When Hf2PdSi2 (Immm) (at 3 GPa) is calculated with HSE (remark: without LO-TO splitting), the highest-frequency Γ mode without LO–TO splitting is 471 cm⁻¹. We ran r²SCAN on hexagonal CuNi3Sn2 (P6/mmm, #191) and found that its bulk resistivity at room temperature is 7 uOhm cm. We ran LDA on orthorhombic Au5Cr (Cmmm, #65) (-1.5% (001) biaxial strain) and found that its density of states N(E) averaged over approximately EF ± 0.4 eV is 0.463 states/eV per atom and its maximum local spin moment is 3.557 Bohr magnetons. We ran GGA-PBEsol on monoclinic Ag2GeSe2Te2Zn (C2, #5) and found that its compression modulus is 52 GPa. We ran mBEEF on cubic CsKTe (F-43m, #216) and found that its calculated band gap is 2.5 eV. When triclinic Bi2O8Sb4Se (P-1, #2) is calculated with r²SCAN, the lowest zone-center optical phonon frequency (negative if imaginary) is 42.05 cm⁻¹. When SnSe (Fmm2) (at 3 GPa) is calculated with r²SCAN+rVV10, the lowest zone-center optical phonon frequency (negative if imaginary) is 39.25 cm⁻¹. We ran r²SCAN on monoclinic Cu2SSiTe2 (Cm, #8) and found that its density of states N(E) averaged over approximately EF ± 0.4 eV is 0.259 states/eV per atom, its maximum zone-centre phonon frequency ω_max of the modelled cell is 354.8 cm⁻¹ and its alloy formation enthalpy from the Imm2 parent compounds Cu2SiS3 and Cu2SiTe3 is 74.40 meV per atom. We ran mBEEF on tetragonal BiO2Y2 (I4/mmm, #139) ([100] axis strained by +4.5%, remaining dimensions unchanged) (remark: doubtful) and found that its elastic strain energy is 14.72 meV per atom. We ran r²SCAN-L on rhombohedral Al2N4ScY (R3m, #160) ((10-10) plane strained biaxially by -2.4%, remaining dimensions unchanged) and found that its calculated band gap is 0.4 eV. We ran vdW-DF2 on monoclinic Ca2LaO6Ta (C2/m, #12) and found that its calculated band gap is 3.3 eV. We ran r²SCAN on trigonal Al2C4MoTi5 (P-3m1, #164) and found that its ρab (phonon-limited, 300 K) is 29.11 uOhm cm, its ρph(300 K) along c is 63.83 uOhm cm, its λe-ph is 0.271 and its electron mean free path at room temperature is 7.547 nm. We ran r²SCAN on tetragonal CdMgTe2 (P-4m2, #115) and found that its lowest zone-center optical phonon frequency (negative if imaginary) is 34.52 cm⁻¹, its average electronic part of the relative permittivity is 6.057 and its orientationally averaged refractive index in the long-wavelength limit is 2.461. When hexagonal C2GaV4Zn (P-6m2, #187) is calculated with N12, the volume is 12 Å³/atom. When tetragonal FeInPt2 (P4/mmm, #123) is calculated with GGA-PBEsol (remark: not the ground state), the volume is 15 Å³/atom. We ran GGA-PBEsol on HfTa2VC2 (Pm) (on the lattice of TiTa2VC2) and found that its bulk resistivity at room temperature is 15 uOhm cm. We ran SevenNet-0 (machine-learned potential) on rhombohedral indium(III) antimonide (R-3m, #166) and found that its formation energy from the elements is 0.0 eV per atom. Experiment gives InSb (F-43m) a formation enthalpy of -31 kJ/mol (298 K, thermochemical tables). When trigonal HfN3TiV (P3m1, #156) (+1.6% (0001) biaxial strain) is calculated with r²SCAN (remark: without LO-TO splitting), the highest-frequency Γ mode without LO–TO splitting is 564 cm⁻¹. We ran HSE on monoclinic GeSi3Y4 (Cm, #8) and found that its formation energy from the elements is -0.9 eV per atom. When tetragonal NiTiZr (P4/nmm, #129) is calculated with HSE, the formation energy from the elements is -0.2 eV per atom. We ran LDA on InSnIBr2 (C2/m) and found that its hole effective mass mh* harmonically averaged over directions is 0.407 m_0. We ran LDA on tetragonal CuIrNi (I4mm, #107) (at 2.5 GPa) and found that its density of states N(E) averaged over approximately EF ± 0.2 eV is 1.220 states/eV per atom and its mean magnitude of the group velocity on the Fermi surface is 2.764 10⁵ m/s. When cubic AsBaInO6Sr (F-43m, #216) is calculated with r²SCAN+D3(BJ)-ATM, the optical anisotropy Δn (ne − no) is 0.000. We ran MS-PBEl on orthorhombic AuGaZr2 (Cmmm, #65) and found that its formation energy from the elements is -0.6 eV per atom. When SrCaBr2 (R-3m) (+3% uniaxial strain along [1-100], other dimensions held) is calculated with GGA-PBEsol, the density of states N(E) averaged over approximately EF ± 0.2 eV is 0.614 states/eV per atom, the mean magnitude of the group velocity on the Fermi surface is 3.336 10⁵ m/s, the elastic strain energy is 2.194 meV per atom and the uniaxial stress (+ tensile, − compressive) is 0.585 GPa. We ran GGA-PBEsol on trigonal O6SnSrTe (P312, #149) and found that its electron effective mass is 0.42 m_0. When trigonal Se2TeY2 (P-3m1, #164) is calculated with r²SCAN (remark: without LO-TO splitting), the highest-frequency Γ mode without LO–TO splitting is 199 cm⁻¹. We ran r²SCAN on trigonal Al4N3P (P3m1, #156) (at 6 GPa) and found that its volumetric strain is -3.482 %. We ran HSE on omega-phase niobium metal (uniaxial strain ε = +1.5% along [1-100]) and found that its calculated band gap is 0.0 eV. When unstrained Nb (phase not stated) is measured, the band gap is 0 eV (a metal, no gap). When rhombohedral AlInN2 (R3m, #160) (+0.8% (10-10) biaxial strain) is calculated with PBEsol+D3, the calculated band gap is 0.8 eV. When Al0.5In0.5N (alloy, wurtzite, P63mc) is measured, the optical gap is 2.56 eV (film, sputtered on sapphire, degenerate n-type 10^20-10^21 cm-3, Burstein-Moss shifted). We ran r²SCAN+rVV10 on TiNi5Al4 (P4/mmm) and found that its volume is 12 Å³/atom. When monoclinic Ag2GePbS2Se2 (C2, #5) is calculated with GGA-PBEsol (remark: doubtful), the average electronic part of the relative permittivity is 11.06 and the orientationally averaged refractive index in the long-wavelength limit is 3.325.